Calculated properties

## monoclinic Sn6Ge3Pb2Si (C2, No. 5)
WC results
remark: doubtful: it includes the strain energy of another functional's geometry
energy relative to the composition-weighted average of Sn2GeSi and Sn2GePb in their P-4m2 forms: 6.111 meV/atom

## antifluorite Li2Se (Fm-3m, No. 225), (110)-oriented surface, 17.0 Å thick film
HSE06@PBE results
calculated bandgap: 3.9 eV

## monoclinic ZrSnS4 (P2/m, No. 10)
DFT-LDA results
cell volume per atom: 21 Å^3/atom

## rhombohedral CoCu (R-3m, No. 166), (11-20)-oriented surface, 7.5 Å thick film
r2SCAN meta-GGA results
density of states N(E) averaged over approximately E_F ± 0.2 eV: 0.622 states/eV per atom
DOS spin polarization near E_F: -47.57 %
largest local magnetic moment (spin contribution): 2.023 Bohr magnetons

## tetragonal WO3 (P4/nmm, No. 129)
HSE06@PBE results
calculated bandgap: 2.2 eV
experimental value: WO3 (P21/c): band gap 2.72 eV

## MoSSe (P-1)
PBE+D3(BJ) results
a: 3.212 Å
cell parameter along the b axis: 5.551 Å
cell length c: 12.85 Å

## orthorhombic InI (Cmcm, No. 63), (001)-oriented surface, 9.4 Å thick film
HSE06 hybrid DFT results
E_vac − E_VBM: 5.4 eV

## tetragonal HfPdBi (I4mm, No. 107), (110)-oriented surface, 14.3 Å thick film
r²SCAN+SOC results
density of states N(E) averaged over approximately E_F ± 0.2 eV: 0.648 states/eV per atom

## tetragonal Ni2B (I4/mcm, No. 140), neutral vacancy on the Ni sublattice, boron-rich, 24 atoms/cell
SevenNet-l3i5 (machine-learned potential) results
defect formation energy: 0.8 eV

## monoclinic W6C5 (C2/m, No. 12)
PET-MAD-S 1.6 (machine-learned potential) results
softest optical mode frequency at q = 0 (negative if unstable): 84.73 cm-1

## scotlandite (PbSO3), neutral vacancy on the O sublattice (site 1 of 2), supercell of 40 atoms
DFT-LDA results
calculated largest gap near E_F: 2.092 eV
calculated energy gap between occupied and unoccupied states: 2.092 eV

## Al2O3 (R3m), (11-20) surface, 6.0 Å film
HSE06@PBE results
E_vac − E_VBM: 8.0 eV

## rhombohedral Al3NO3 (R-3m, No. 166), neutral vacancy on the N sublattice, 56-site supercell, all Δμ = 0 relative to the elemental phases
DFT (PBEsol) results
defect formation energy: 6.1 eV

## triclinic SiGe (P1, No. 1), Sb substituting for Ge (site 6 of 6), 1 out of 24
r2SCAN meta-GGA results
a: 3.924 Å
cell parameter along the b axis: 6.832 Å
cell length c: 10.41 Å
mean dopant–neighbour distance over the 4 closest atoms: 2.582 Å
volume change per atom: 0.930 %

## monoclinic Y2Lu2S3O3 (C2, No. 5)
MACE-MPA-0 (machine-learned potential) results
cell volume per atom: 20 Å^3/atom

## trigonal MgZn2S2Se (P3m1, No. 156)
PBE0@PBE results
calculated bandgap: 3.6 eV

## MnS2 (Pa-3), (001) surface, 8.2 Å film
DFT (PBE) results
remark: doubtful: it includes the strain energy of another functional's geometry
surface formation energy: 0.8 J/m²

## orthorhombic Nb2MoSi6 (C222, No. 21), (001)-oriented surface, 19.6 Å thick film
r2SCAN meta-GGA results
density of states N(E) averaged over approximately E_F ± 0.2 eV: 0.447 states/eV per atom

## HfZr3S12, sheet
DFT (PBE) results
remark: doubtful: it includes the strain energy of another functional's geometry
mixing energy relative to isostructural ZrS3 and HfS3 sheets: 0.024 meV/atom

## monoclinic PdNiGe2 (P21/m, No. 11), (010)-oriented surface, 3.5 Å thick film
rev-vdW-DF2 results
remark: doubtful
density of states N(E) averaged over approximately E_F ± 0.2 eV: 0.632 states/eV per atom

## rhombohedral InAlO3 (R3c, No. 161), (11-20)-oriented surface, 10.3 Å thick film
vdW-DF results
calculated min. direct gap: 1.947 eV

## trigonal Sn2Si4C5Ge (P3m1, No. 156)
DFT (PBEsol) results
density of states N(E) averaged over approximately E_F ± 0.4 eV: 0.142 states/eV per atom

## gamma-CuBr
r²SCAN+D4 results
cell volume per atom: 22 Å^3/atom
experimental value: volume 23.03 Å³/atom (diffraction)

## Cu3Au-type ZrIr3
BLYP results
density of states N(E) averaged over approximately E_F ± 0.2 eV: 0.718 states/eV per atom
average band velocity magnitude at E_F: 5.126 10⁵ m/s